Within DFT-r2SCAN, orthorhombic titanium nitride Ti3N [Cmmm, orthorhombic] (cell parameters taken from Ti3O) is found to have a softest optical mode frequency at q = 0 (negative if unstable) of 188.9 cm-1, an e-ph coupling constant of 0.338 and a mean free path of electrons at room temperature of 5.513 nm.

cubic GeSi [I213, cubic] (cell parameters taken from SiSn) was studied in DFT-PBEsol (remark: doubtful), where its e-ph coupling constant equals 0.118 and its mean free path of electrons at room temperature equals 26.65 nm.

orthorhombic indium silver antimonide InAg2Sb [Pmmm, orthorhombic] was studied in DFT-HSE06, where its density of states within about 0.2 eV of the Fermi energy equals 0.342 states/eV per atom.

Within bond-order (force field), ZnTe (zinc telluride) (+1.5% [110]/[001] shear strain) is found to have a strain-induced change in total energy of 0.508 meV per atom and a τ of 0.396 GPa.

Within r2SCAN+SOC, hexagonal hafnium aluminum boride HfAlB4 [P6/mmm, hexagonal] (1:1 superlattice) is found to have a density of states within about 0.4 eV of the Fermi energy of 0.180 states/eV per atom.

Within PET-MAD-S 1.6 (machine-learned potential), B19 MoRh [Pmma] (+4.5% shear strain between [100] and [001]) is found to have a strain-induced change in total energy of 9.035 meV per atom and a τ of 4.493 GPa.

rhombohedral potassium calcium cadmium arsenide KCa2Cd2As3 [R-3m, rhombohedral] was studied in DFT-r2SCAN (remark: doubtful: the gap is so narrow that the bands may be inverted), where its electron effective mass m* equals 0.03 m0.

wurtzite cadmium oxide (+3% (10-10) biaxial strain) was studied in DFT-r2SCAN (remark: without LO-TO splitting), where its top zone-centre optical mode equals 445 cm-1. As measured, unstrained CdO (rocksalt, Fm-3m) has a highest zone-centre phonon of 262 cm⁻¹ (infrared measurements).

Within PET-OMAD-S (machine-learned potential), tetragonal titanium copper antimonide TiCu2Sb [P4/mmm, tetragonal] is found to have a compression modulus of 121 GPa.

6H-silicon carbide [P63mc, hexagonal] (+3% (11-20) biaxial strain) was studied in LDA (VWN), where its calculated bandgap equals 1.68 eV. Experiment gives unstrained SiC (6H, P63mc) a band gap of 3.02 eV.

Within r2SCAN+SOC, orthorhombic GeO8Ti2Zr [Pmmm, orthorhombic] (remark: doubtful: the cell and its end members may not have kept one structure) is found to have a mixing energy relative to Zr3GeO8 and Ti3GeO8 in the Pmmm structure of 41.07 meV per atom.

monoclinic AlGa2InN2P2 [Pm, monoclinic] was studied in DFT-HSE06, where its average volume per atom equals 16.4 Å3/atom.

Within PET-OMAD-S (machine-learned potential), orthorhombic chromium monoboride is found to have a compression modulus of 276 GPa. When it is measured, the bulk modulus is 269 GPa (powder, X-ray diffraction under hydrostatic compression).

Within r2SCAN+D3(BJ), Sc2Te3 [R-3] is found to have an electron effective mass m* of 0.90 m0.

cubic Nb-Rh-Cu compound NbRhCu4 [F-43m, cubic] (under an applied pressure of 9 GPa) was studied in DFT-PBEsol, where its softest optical mode frequency at q = 0 (negative if unstable) equals 105.6 cm-1.

hcp manganese was studied in DFT-PBEsol, where its average volume per atom equals 10.3 Å3/atom. Measurements on Mn (I-43m) find a volume of 12.21 Å³/atom (298 K, diffraction).

Within DFT-PBEsol, monoclinic Mg2Mn2S3Te [Pm, monoclinic] is found to have a largest atomic spin magnetic moment of 3.691 Bohr magnetons.

Within DFT-HSE06, monoclinic Ca2CdS2Se2Zn [C2, monoclinic] is found to have an average volume per atom of 28.4 Å3/atom.

Within DFT (LDA), monoclinic PtSi (platinum silicide) [C2/m, monoclinic] is found to have a density of states within about 0.2 eV of the Fermi energy of 0.293 states/eV per atom and a ⟨v_F⟩ of 10.78 10⁵ m/s.

orthorhombic Sr-Y-Ga compound SrYGa2 [Amm2, orthorhombic] was studied in DFT-PBEsol, where its compression modulus equals 44 GPa.

Be2Si2PAs3 [C2] was studied in rVV10, where its electron effective mass m* equals 0.38 m0.

Within PET-OMat-S (machine-learned potential), tetragonal potassium strontium antimonide KSrSb [P4/nmm, tetragonal] is found to have a compression modulus of 15 GPa.

tetragonal Zr-In compound Zr8In [I4/mmm, tetragonal] (cell parameters taken from Ti8In) was studied in DFT-PBEsol, where its softest optical mode frequency at q = 0 (negative if unstable) equals 88.50 cm-1.

Within DFT-r2SCAN, orthorhombic Ta-Au compound Ta4Au [Fmmm, orthorhombic] (-3% (010) biaxial strain) is found to have a longest Ta bond length in the first coordination shell of 3.329 Å and a strain along the (010) plane normal of 3.423 %.

tetragonal beryllium zinc sulfide BeZnS2 [P-4m2, tetragonal] (+3% axial strain in the [001] direction) was studied in WC, where its calculated direct gap E_g,dir equals 3.099 eV.

TaMnCrS6 [Cm] was studied in r2SCAN+rVV10, where its largest normal-mode wavenumber at the simulation cell's Brillouin-zone center equals 399.9 cm-1 and its largest atomic spin magnetic moment equals 3.159 Bohr magnetons.

Within DFT-PBEsol, K2Sr2AsP [P-4m2] (on the lattice of K2Ba2AsP) (remark: doubtful) is found to have a static dielectric constant κ of 11.3.

tetragonal Ca-Zn-Ga-Al compound CaZnGa2Al [I-4m2, tetragonal] was studied in BEEF-vdW, where its average volume per atom equals 20.0 Å3/atom.

tetragonal AlHO3Sr2 [I4mm, tetragonal] (under an applied pressure of 12 GPa) was studied in DFT-HSE06, where its calculated direct gap E_g,dir equals 6.070 eV.

Within optPBE-vdW, Ba2YAuO6 [Fm-3m] (remark: doubtful) is found to have a harmonic average of the effective mass of holes over crystal directions of 2.913 m0.

Ga2PN [P-4m2] was studied in DFT-r2SCAN, where its average volume per atom equals 15.4 Å3/atom.

Within DFT-PBEsol, orthorhombic W-Mo-Ru-Co compound WMoRuCo [Pmm2, orthorhombic] is found to have a formation enthalpy of 0.07 eV/atom.